Computed values

crystal	symmetry	system	functional	remark	result	experiment
InAgIrMg	#111	-	SCAN+rVV10	-	electronic density of states near the Fermi level (within about 0.4 eV) 0.331 states/eV per atom	-
Cd2Y4Au4ZnAgIn6	Imm2	-	r2SCAN	-	electronic density of states near the Fermi level (within about 0.4 eV) 0.309 states/eV per atom	-
Ni3Pd3GeSi5	#99	[110] axis strained uniaxially by -2.4%	r2SCAN	-	electronic density of states near the Fermi level (within about 0.4 eV) 0.282 states/eV per atom; strain energy E_s 5.988 meV per atom; σ (uniaxial, tension positive) -6.040 GPa	-
Sn2Ni2Np	#139	-	PBEsol	-	electronic density of states near the Fermi level (within about 0.4 eV) 2.017 states/eV per atom; maximum spin magnetic moment on a single atom 3.813 μB	-
CdCu2SiTe4	#39	-	BEEF-vdW	-	electronic density of states near the Fermi level (within about 0.4 eV) 0.294 states/eV per atom	-
NiIr3Si2	#122	-	r2SCAN	-	electronic density of states near the Fermi level (within about 0.4 eV) 0.564 states/eV per atom; total-energy difference E − E(ordered P-4m2) -3.205 meV per atom	-
Fe2MnSi	#123	120° spin spiral	LDA	-	electronic density of states near the Fermi level (within about 0.4 eV) 0.972 states/eV per atom; maximum spin magnetic moment on a single atom 2.349 μB; energy relative to the ferromagnetically initialized state 94.21 meV per Mn atom	-
Mn7Pd9	I4/mmm	at 12 GPa	BEEF-vdW	not the ground state	electronic density of states near the Fermi level (within about 0.4 eV) 0.445 states/eV per atom; spin polarization near the Fermi level -30.81 %; maximum spin magnetic moment on a single atom 3.935 μB	-
Ti2As	#62	-	r2SCAN	-	electronic density of states near the Fermi level (within about 0.4 eV) 0.772 states/eV per atom	-
VMoTe4	#164	ε_biax = +1% in the (0001) plane	r2SCAN+rVV10	-	electronic density of states near the Fermi level (within about 0.4 eV) 0.232 states/eV per atom; spin polarization near the Fermi level 32.12 %; maximum spin magnetic moment on a single atom 1.247 μB; strain energy E_s 2.260 meV per atom; average of the two in-plane principal stresses (tension taken as positive) 1.313 GPa	-
Ag2Cu4Ni3Sn3	P3m1	-	PBEsol	-	electronic density of states near the Fermi level (within about 0.4 eV) 0.403 states/eV per atom	-
Nb6Ti2C4AsP3	#8	-	LDA	-	electronic density of states near the Fermi level (within about 0.4 eV) 0.300 states/eV per atom	-
Sb2AlPAs2	#156	pressure: 3 GPa	r2SCAN	-	electronic density of states near the Fermi level (within about 0.4 eV) 0.215 states/eV per atom	-
Ti4BC	Imma	-	PBEsol	-	electronic density of states near the Fermi level (within about 0.4 eV) 0.696 states/eV per atom	-
ordered Ni5Al0.5Ga0.5As	#139	-	HSE06	-	electronic density of states near the Fermi level (within about 0.4 eV) 0.150 states/eV per atom	-
La3Ag2NiGa2Sn	Ima2	-	r2SCAN	-	electronic density of states near the Fermi level (within about 0.4 eV) 0.621 states/eV per atom; total-energy difference E − E(ordered Amm2) 2.726 meV per atom	-
tantalum disilicide	#62	lattice parameters set to MoSi2 values	LAK	-	electronic density of states near the Fermi level (within about 0.4 eV) 0.364 states/eV per atom	-
Fe2CoNiGe8	Immm	+1.6% biaxial strain in the (010) plane	r2SCAN	-	electronic density of states near the Fermi level (within about 0.4 eV) 0.279 states/eV per atom; spin polarization near the Fermi level 30.47 %; maximum spin magnetic moment on a single atom 1.075 μB	-
FeBa2F6	#139	spin-unpolarized	vdW-DF-cx	-	electronic density of states near the Fermi level (within about 0.4 eV) 0.720 states/eV per atom	-
In8Y3Ca	#160	-	r2SCAN	-	electronic density of states near the Fermi level (within about 0.4 eV) 0.506 states/eV per atom	-
Co2Nb	#194	-	AM05	-	electronic density of states near the Fermi level (within about 0.4 eV) 1.471 states/eV per atom; spin polarization near the Fermi level -6.03 %; maximum spin magnetic moment on a single atom 0.570 μB	-
AlCu4	#198	ε_biax = +3% in the (001) plane	r2SCAN	-	electronic density of states near the Fermi level (within about 0.4 eV) 0.267 states/eV per atom; average of the two in-plane principal stresses (tension taken as positive) 4.296 GPa	-
PtCo8Nb3	#156	pressure: 3 GPa	r2SCAN	-	electronic density of states near the Fermi level (within about 0.4 eV) 1.101 states/eV per atom; spin polarization near the Fermi level -29.18 %; maximum spin magnetic moment on a single atom 1.729 μB	-
cuprous ferrite	#12	ε_biax = -1.2% in the (001) plane	PBEsol	-	electronic density of states near the Fermi level (within about 0.4 eV) 0.719 states/eV per atom; maximum spin magnetic moment on a single atom 3.328 μB; average of the two in-plane principal stresses (tension taken as positive) -1.346 GPa	unstrained CuFeO2 (C2/m): ordered moment 4.17 μB (for Fe, 4 K, neutron powder diffraction)